Sn$_3$Ge$_5$S$_4$Se$_4$, 2D sheet, both in-plane lattice constants changed by +3% by GGA-PBEsol -> direction-averaged hole mass m$_h$ (harmonic mean) 0.327 m0, strain energy per atom 11.67 meV atom⁻¹, average in-plane stress σ$_{2D}$ (+ tensile, − compressive) 2.893 N/m
double perovskite WNiBa$_2$O$_6$ by GGA-PBEsol -> formation energy from the elements -2.4 eV per atom
TiO$_2$(B) (C2/m) by r²SCAN (remark: doubtful: it includes the strain energy of another functional's geometry) -> formation energy from the elements -3.4 eV per atom [experimental value: TiO2 (P42/mnm): formation enthalpy -943.9 kJ/mol (298 K, CODATA review of thermochemical data)]
SnGeBi$_4$Te$_8$, 2D sheet by r²SCAN -> calculated direct gap E$_g$,dir 0.609 eV
V$_2$HfGeO$_8$ (P$\bar{4}$m2), lattice parameters set to HfZr$_2$GeO$_8$ values by GGA-PBEsol -> magnetic moment per atom 0.2 μ_B/atom
HfZrVN3 (P3m1), -0.8% biaxial strain in the (0001) plane by r²SCAN (remark: doubtful) -> density of states within about 0.2 eV of the Fermi energy 0.486 states/eV per atom, strain energy per atom 1.889 meV atom⁻¹, average of the two in-plane principal stresses (tension taken as positive) -3.434 GPa
cubic Si$_3$N$_4$ by PBE+D3(BJ) -> ΔE (vs. P63/m phase) 80.63 meV atom⁻¹
LiAsF6 (R-3), -3% uniaxial strain along [11-20] by PET-OMAD-S (machine-learned potential) -> strain energy per atom 0.997 meV atom⁻¹, uniaxial normal stress (compression negative) -0.893 GPa
TaNb2C3 (P-3m1) by SevenNet-0 (machine-learned potential) -> elastic stiffness constant C$_{44}$ 176.4 GPa
rock-salt RbBr, uniaxial strain ∥ [001]: -2% by GGA-PBEsol -> m$_e$* 0.36 m0
NiRu (P4/mmm) by MACE-MPA-0 (machine-learned potential) -> lowest zone-center optical phonon frequency (negative if imaginary) 157.2 cm⁻¹
AlInCu$_2$Se$_4$ (I$\bar{4}$), uniaxial strain ∥ [100]: +3% by r2SCANh -> calculated E$_g$ 1.3 eV
GaAlO3 (R32) by GGA-PBE -> calculated E$_g$ 4.0 eV [experimental value: GaAlO3 (alloy, R-3c): band gap 6.45 eV (film, XPS energy-loss onset)]
Na$_2$Sb$_2$TeSe$_3$ (Pm), (001) biaxial strain, ε = -2% by GGA-PBEsol (remark: doubtful) -> static ε$_r$ 47
CuNaBr$_2$ (P4/mmm) by r²SCAN -> calculated direct gap E$_g$,dir 1.765 eV
CuAu-ordered GaInP$_2$ by vdW-DF2 -> cell volume per atom 26 Å^3/atom
InY$_2$N$_3$ (Immm) by PET-MAD-S 1.6 (machine-learned potential) -> formation energy from the elements -1.3 eV per atom
InSc$_4$N$_5$ (C2/m) by GGA-PBEsol -> m$_e$* 0.40 m0
VNaO$_2$ (C2/m) by PET-OMat-S (machine-learned potential) -> cell volume per atom 11 Å^3/atom
Al$_2$Ga$_2$PAs$_3$ (P$\bar{4}$m2), (001) plane strained biaxially by +1%, remaining dimensions unchanged by HSE06@PBE -> calculated direct gap E$_g$,dir 1.867 eV
NaCl-type BiLu, uniaxial strain ∥ [111]: +0.8% by r²SCAN -> cell volume per atom 30 Å^3/atom
CdPb$_3$Se$_4$ (C2/m), (100) biaxial strain, ε = +1.5% by GFN1-xTB (tight binding) -> strain energy per atom 2.671 meV atom⁻¹, average of the two in-plane principal stresses (tension taken as positive) 1.111 GPa
MoWTe$_2$S$_2$, 2D sheet, both in-plane lattice constants changed by +2.4% by GGA-PBE -> work function φ 4.9 eV
cubic ScN by MACE-MPA-0 (machine-learned potential) -> bulk modulus K 191 GPa [experimental value: bulk modulus 221 GPa (powder, synchrotron XRD in a diamond anvil cell to 53.9 GPa)]
Sn4SSeTe2 (C2/m, No. 12) by MACE-MPA-0 (machine-learned potential) -> Hill-averaged shear modulus G$_H$ 20.06 GPa, Young's modulus E in the Hill approximation 52.10 GPa
TaP (P$\bar{6}$m2) by GGA-PBE -> bulk modulus K 202 GPa [experimental value: TaP (I41md): bulk modulus 225 GPa (synchrotron XRD in a diamond anvil cell)]
SnTiPb$_2$O$_6$ (P4/mmm) by r²SCAN -> m$_e$* 0.30 m0
YAlO3 (R32), +2.4% uniaxial strain along [1-100], other dimensions held by WC -> m$_e$* 0.45 m0
GaAgTe$_2$ (R3m) by rev-vdW-DF2 -> unit-cell edge length a 4.256 Å, cell length c 19.39 Å, ρ$_{calc}$ 7.088 g/cc, avg. NN distance r$_{NN}$ 2.819 Å [experimental value: GaAgTe2 (chalcopyrite, I-42d): density 6.05 g/cm³ (X-ray)]
orthorhombic tridymite (SiO$_2$) (C222$_1$), uniaxial strain ∥ [001]: -2% by non-SCC DFTB (tight binding) -> cell volume per atom 14 Å^3/atom [experimental value: unstrained SiO2 (C2221): volume 15.08 Å³/atom (diffraction)]
Cd$_2$ZnMgO$_4$ (Cmc2$_1$), (010) biaxial strain, ε = -1.2% by r²SCAN -> strain energy per atom 1.575 meV atom⁻¹, average of the two in-plane principal stresses (tension taken as positive) -1.453 GPa
AlIn$_3$N$_4$ (C2/m), uniaxial strain ∥ [001]: -1% by GFN1-xTB (tight binding) -> strain energy per atom 1.013 meV atom⁻¹, uniaxial normal stress (compression negative) -2.523 GPa